Ga3AlSb4 (P-43m) by HSE06 hybrid DFT => calculated least direct gap 1.09 eV
GdMn2 (R-3m) by r2SCAN meta-GGA => bulk modulus 49 GPa
Cs4InI5 (P4), (101) facet by r2SCAN+rVV10 => surface energy 0.28 J/m2
CaGe(BO3)2 (R-3) by HSE06 hybrid DFT => calculated band gap 6.66 eV
BaGa2SiS6 (P1) by G0W0 with the Bethe-Salpeter equation (from r2SCAN) (remark: estimated for the indirect exciton, with the direct one at 4.35 eV) => calculated optical gap by G0W0 and the Bethe-Salpeter equation 4.22 eV; vs lab value: BaGa2SiS6 (alloy, R3): band gap = 3.75 eV
CaMo6Se8 (R-3) by the RPA on formation and cohesion (on r2SCAN's orbitals) => cohesive energy by the RPA 4.70 eV per atom, formation energy by the RPA -0.793 eV per atom
Ta5Ru6Cu (Immm) by r2SCAN meta-GGA => volume 15.2 Å³/atom
BaAl2H8 (R-3m) by r2SCAN meta-GGA (remark: the crystal is unstable) => energy to give off H2 -0.10 eV per molecule
SrMg2Ga2N4 (Cm) by r2SCAN meta-GGA => net magnetic moment 0.00 μB/atom
YZr4N4 (I4/m), (310) facet by r2SCAN meta-GGA => work function 2.73 eV
Sc5Ru4Pb (P4/mmm) by r2SCAN meta-GGA => volume 17.9 Å³/atom
TiMn2B4 (Immm) by r2SCAN meta-GGA => shear modulus 220 GPa, Young's modulus 506 GPa
Li2SiO3 (Cmc2_1) by HSE06 hybrid DFT => calculated least direct gap 7.49 eV
Mg2FeH6 (Fm-3m) by r2SCAN meta-GGA => density 2.88 g/cm³, energy above competing phases -132 meV/atom, cohesive energy 2.78 eV/atom; vs lab value: density = 2.72 g/cm³
KGaTe2 (I-42d) by HSE06 hybrid DFT => calculated band gap 2.13 eV
Mg8PdPt2 (Immm) by r2SCAN meta-GGA => calculated band gap 0.00 eV
Mo3Mn3B4 (Amm2) by r2SCAN meta-GGA => volume 10.3 Å³/atom
foordite (SnNb2O6) by r2SCAN meta-GGA => bulk modulus 112 GPa
B-phase VO2 by HSE06 hybrid DFT (remark: the magnetic order is undecided) => net magnetic moment 0.00 μB/atom
Cd3MnTe4 (Pmm2) by HSE06 hybrid DFT => calculated least direct gap 2.01 eV, calculated band gap with spin-orbit coupling 1.80 eV
Ag2B2Se3S (C2) by r2SCAN meta-GGA => electronic permittivity by r2SCAN 7.86
Ni4ZnAl3 (Pmmm) by r2SCAN meta-GGA => net magnetic moment 0.00 μB/atom
MgHg2Se3 (Imm2) by derived from the RPA on the volume (on r2SCAN's orbitals) => density by the RPA 6.58 g/cm³
rocksalt ScAs (Fm-3m) by r2SCAN meta-GGA => bulk modulus 92 GPa
orthorhombic NdFeO3 by r2SCAN+U (remark: 4f moments left out) => largest atomic moment 3.93 μB, magnetisation 0.00 T, lead of parallel spins over the best other order -228 meV per magnetic atom; vs lab value: ordered moment = 4.57 μB (for Fe, 43 K, neutron powder diffraction), saturation magnetisation = 0.006195 T (weak ferromagnetism of canted antiferromagnet)
ThOsSi3 (I4mm) by r2SCAN meta-GGA => net magnetic moment 0.00 μB/atom
Hf4C3O (Cmmm) by r2SCAN meta-GGA => net magnetic moment 0.00 μB/atom
Hf2Zn (I4/mmm), (105) facet by r2SCAN meta-GGA => surface energy 1.98 J/m2
Sr3N2 (R-3c) by r2SCAN meta-GGA => calculated least direct gap 0.68 eV
delafossite CuAlO2 (R-3m), (01-12) surface by r2SCAN meta-GGA => surface energy 1.09 J/m2
Ba8Mn8O21 (Pm) by HSE06 hybrid DFT => calculated least direct gap 2.54 eV
NbFeGe (P-62m) by r2SCAN meta-GGA => largest atomic moment 2.47 μB, magnetisation 0.00 T, size of the spin polarisation at Fermi level 0.00 %, lead of parallel spins over the best other order -141 meV per magnetic atom